DFT results

compound & space group & system & measured & theory & remark & result \\
\hline
LiO₂Br & Cmcm, #63 & constrained to the LiO₂Cl lattice & - & rev-vdW-DF2 & - & bulk modulus 44 GPa \\
antiperovskite Ca3SnO & Pm-3m & - & - & WC & - & energy of formation -1.81 eV/atom \\
intermetallic WCrFe & Imma, #74 & - & - & PET-OMat-S (machine-learned potential) & - & lowest optical phonon at the zone centre (negative if imaginary) 117.0 cm⁻¹ \\
intermetallic Rh₈Cu & I4/mmm, #139 & at 16 GPa & - & vdW-DF2 & - & computed band gap 0.00 eV \\
intermetallic Ni₂Cu₄Al & R3m, #160 & - & - & PET-OMat-S (machine-learned potential) & - & volume 11.9 Å³/atom \\
CsCl-type MnRh & - & - & - & BEEF-vdW & - & computed band gap 0.00 eV \\
C₁₇H₁₀N₅O₈Te₄ & P-1, #2 & - & - & rMS-RPBEl & - & computed smallest direct gap 0.837 eV \\
K₄SnPb₃Br₁₂ (potassium tin lead bromide) & I4/m, #87 & - & - & PBEsol & - & mean electron mass 0.20 m_e \\
InNbS₃ (indium niobium sulfide) & P2₁/m, #11 & +1% isotropic strain within the (100) plane & - & HSE06+D3(BJ) & - & density of states within about 0.2 eV of the Fermi level 0.146 states/eV per atom \\
CHP₅O₃ & Cc, #9 & - & - & r2SCAN+D3(BJ) & - & volume 14.2 Å³/atom \\
intermetallic AlPt₂Cu₅ & C2/m, #12 & - & - & PET-OMat-S (machine-learned potential) & - & shear modulus (Hill average) 46.09 GPa; Young's modulus (Hill average) 126.1 GPa; Poisson's ratio (Hill average) 0.368; longitudinal speed of sound in a polycrystal 4.356 km/s; transverse speed of sound in a polycrystal 1.993 km/s; elastic Debye temperature 283.4 K \\
Lu₃CP & Cmcm, #63 & - & - & HSE06 & - & density of states within about 0.2 eV of the Fermi level 0.472 states/eV per atom; shear modulus (Hill average) 67.73 GPa; Young's modulus (Hill average) 164.4 GPa; Poisson's ratio (Hill average) 0.214; longitudinal speed of sound in a polycrystal 4.369 km/s; transverse speed of sound in a polycrystal 2.636 km/s \\
In₅AlP₄Sb₂ & Cm, #8 & -1% [010] uniaxial strain & - & PBEsol & - & energy relative to the unstrained cell 0.693 meV/atom; uniaxial stress, positive in tension -0.802 GPa \\
H₂TaNbO₆ & R3, #146 & - & - & r²SCAN & - & volume 9.0 Å³/atom \\
NbPt₂Se₄Te₂ & Cm, #8 & - & - & LDA & - & density of states within about 0.2 eV of the Fermi level 0.480 states/eV per atom \\
intermetallic Pt₁₀CoNi & P2/m, #10 & - & - & r²SCAN & not the ground state & volume 15.0 Å³/atom \\
intermetallic Ca₄PtAg & C2/c, #15 & +1.6% isotropic strain within the (001) plane & - & r²SCAN & - & density of states within about 0.4 eV of the Fermi level 0.608 states/eV per atom; energy relative to the unstrained cell 2.554 meV/atom; mean in-plane stress, positive in tension 0.877 GPa \\
intermetallic MgLaPd₂ & R-3m, #166 & - & - & PBEsol & - & computed band gap 0.00 eV \\
Sr2Ag2PSb & P-6m2 & - & - & HSE12 & - & bulk modulus 51 GPa \\
NiSi₂P₃ & Cm, #8 & chemically ordered, Imm2 & - & PBEsol & - & density of states within about 0.4 eV of the Fermi level 0.258 states/eV per atom \\
InAl₃NSb₃ & Pmm2, #25 & - & - & PBEsol & - & lowest optical phonon at the zone centre (negative if imaginary) 23.90 cm⁻¹ \\
K₃NbSe₂Te₂ & Fmm2, #42 & - & - & r2SCAN+rVV10+SOC & - & computed band gap 1.40 eV \\
Ba2CuFeO3S & P4/nmm & -2.4% biaxial strain in the (100) plane & - & PBEsol & - & density of states within about 0.4 eV of the Fermi level 0.357 states/eV per atom; spin polarisation near the Fermi level -64.27 %; largest spin moment on one atom 3.531 μB; energy relative to the unstrained cell 9.065 meV/atom; mean in-plane stress, positive in tension -3.858 GPa \\
ScAgSe₂ (scandium silver selenide) & P3m1, #156 & - & - & HSE06 & - & elastic constant C33 102.9 GPa; elastic constant C44 11.84 GPa; Poisson's ratio (Hill average) 0.357; longitudinal speed of sound in a polycrystal 3.999 km/s; transverse speed of sound in a polycrystal 1.886 km/s; elastic Debye temperature 219.1 K \\
Mg2BeCd3Se6 & P3m1 & - & - & r²SCAN & - & elastic constant C13 38.30 GPa; elastic constant C33 99.53 GPa; elastic constant C44 14.31 GPa; Poisson's ratio (Hill average) 0.367; longitudinal speed of sound in a polycrystal 4.013 km/s; transverse speed of sound in a polycrystal 1.837 km/s \\
intermetallic PtCo₃Al₄ & P4/mmm, #123 & -0.75% [110] uniaxial strain & - & PBEsol & - & volume 12.0 Å³/atom \\
Zr6RuGa2 & P-62m & - & - & HSEsol & - & lowest optical phonon at the zone centre (negative if imaginary) 103.3 cm⁻¹ \\
NiGe₂SeTe₂ & I4/mmm, #139 & - & - & PET-OMat-S (machine-learned potential) & not the ground state & bulk modulus 46 GPa \\
In₄S₂Se₃Te & Pm, #6 & at 3 GPa & - & LDA & - & computed band gap 0.00 eV \\
AlSe2 & P1 & - & - & HSE06 & - & elastic Debye temperature 202.6 K \\
NiTaF₆ (nickel tantalum fluoride) & P4/mmm, #123 & 33% unlike-species pairs, P4/mmm ordering & - & LDA & - & net moment 0.21 μB/atom \\
fcc Ar & Fm-3m & - & shear modulus = 1 GPa (solid, 76.8 K, Hill average of single-crystal elastic constants), Young's modulus = 3.5 GPa (solid, 0 K), C11 = 2.33 GPa (single crystal, 82 K, Brillouin scattering), C12 = 1.49 GPa (fcc, single crystal, 82 K, Brillouin scattering), C44 = 1.12 GPa (solid, single crystal, 82.3 K, Brillouin scattering) & r2SCAN+D3(BJ) & - & shear modulus (Hill average) 1.90 GPa; Young's modulus (Hill average) 4.74 GPa; elastic constant C11 4.65 GPa; elastic constant C12 2.41 GPa; elastic constant C44 2.69 GPa \\